Calculated properties

| Compound | Space group | Case | experimental value | Functional | Remark | Theoretical band gap [eV] |
|---|---|---|---|---|---|---|
| monoclinic ZrTa5C5 | No. 12 | - | - | r2SCAN | - | 0.00 |
| monoclinic Bi3Co2NbO9 | No. 14 | - | - | r²SCAN+U | - | 2.52 |
| rhombohedral Na2Hg7 | No. 166 | spin-restricted | - | r2SCAN | - | 0.00 |
| rhombohedral Zn2Sc2O5 | No. 160 | - | - | DD-r²SCANH with spin-orbit coupling | - | 5.27 |
| zinc-blende GaAs | F-43m | - | band gap = 1.35 eV (cubic) | HSE06 | - | 1.36 |
| rhombohedral ZnAlSbTe | No. 160 | - | - | HSE06 | - | 2.05 |
| orthorhombic AgCuHgZnBr6 | No. 17 | - | - | DD-r²SCANH with spin-orbit coupling | - | 2.57 |
| monoclinic Zr3TaO3NS4 | No. 4 | - | - | HSE06 | - | 3.08 |
| In4Te7Se3 | Pm | - | - | G0W0 with spin-orbit coupling | - | 1.77 |
| monoclinic La2O2(O2) | No. 12 | - | - | HSE06 | - | 5.28 |
| orthorhombic DyFeB4 | No. 65 | - | - | r2SCAN | 4f levels left out | 0.00 |
| Lu2ZrO5 | Cmc21 | - | - | r²SCAN0 | - | 7.04 |
| orthorhombic AgSi2As3 | No. 44 | - | - | HSE06+D3 | - | 0.15 |
| CaPbSnTe3 | I4mm | - | - | HSE06 | - | 1.05 |
| rhombohedral NaScS2 | No. 166 | - | - | HSE06 | - | 2.74 |
| Hf2NiPdGe2 | P-4m2 | - | - | r2SCAN | - | 0.26 |
| hexagonal RbTe2O6 | No. 186 | - | - | HSE06 | - | 2.87 |
| tetragonal BeGeN2 | No. 115 | - | BeGeN2 (Pmc21): band gap = 4.9 eV (powder, diffuse reflectance) | TASK | - | 4.33 |
| tetragonal LaN | No. 107 | - | - | HSE06 | - | 0.84 |
| monoclinic Ba3Al2ThO8 | No. 14 | - | - | r2SCAN | - | 4.43 |
| monoclinic WMoO6 | No. 14 | - | - | r2SCAN | - | 1.99 |
| enargite-type Cu3PS4 | - | - | - | HSE06 | - | 2.24 |
| tetragonal Hf2Zr2CuAu | No. 123 | - | - | r2SCAN | - | 0.00 |
| cubic Pb4Ta6O19 | No. 197 | - | - | r2SCAN | - | 2.96 |